DFT (PBE) run on Al7P2As5 [R3m] finished: computed bandgap energy = 1.4 eV
DFT (PBEsol) run on SrRuO3 [Pnma], +2.4% biaxial strain in the (100) plane finished: computed bandgap energy = 0.0 eV [experimental value: unstrained SrRuO3 (Pnma): band gap 0 eV (a metal, no gap)]
HSE06@PBE run on InGaPAs [Cm], -2.25% biaxial strain in the (001) plane, other dimensions held finished: computed bandgap energy = 1.0 eV
GW (G0W0@PBE) run on Ni2In-type Rb2S finished: computed bandgap energy = 3.6 eV
HSE06 hybrid DFT run on Hf2VN3 [P21/m] finished: computed bandgap energy = 0.0 eV
GLLB-SC run on Ba2SrZr2SnO9 [P3m1], biaxial ε_∥ = -2%, (0001) plane finished: computed bandgap energy = 7.0 eV
revTPSS run on InBNSb [P3m1] finished: computed bandgap energy = 0.0 eV
DFT (PBE) run on Co3O4 [Fd-3m], +3% biaxial strain in the (001) plane (remark: doubtful) finished: computed bandgap energy = 0.0 eV
r2SCAN meta-GGA run on HfNb2Mo3N6 [P3m1] finished: computed bandgap energy = 0.0 eV
DFT (PBEsol) run on Hf2ZrTiO8 [Pm], biaxial ε_∥ = +1.5%, (010) plane finished: computed bandgap energy = 3.0 eV
PBE+D3(BJ) run on 1T-TiSe2, biaxial ε_∥ = -3.6%, (0001) plane finished: computed bandgap energy = 0.0 eV [experimental value: unstrained TiSe2 (1T, normal state (1x1x1), P-3m1): band gap 0.08 eV (300 K, ARPES)]
DFT (PBE) run on Zn2NI, nanosheet finished: computed bandgap energy = 0.7 eV
HSE06@PBE run on Li2CaMgP2O8 [P-3] finished: computed bandgap energy = 7.4 eV
HSE06 hybrid DFT run on Pb2ZrTiO6 [Fm-3m] finished: computed bandgap energy = 3.8 eV
DFT-LDA run on HfGeO4 [I41/a], pressure: 10 GPa finished: computed bandgap energy = 4.4 eV
DFT-LDA run on Sn4S7Se [R3m] finished: computed bandgap energy = 0.7 eV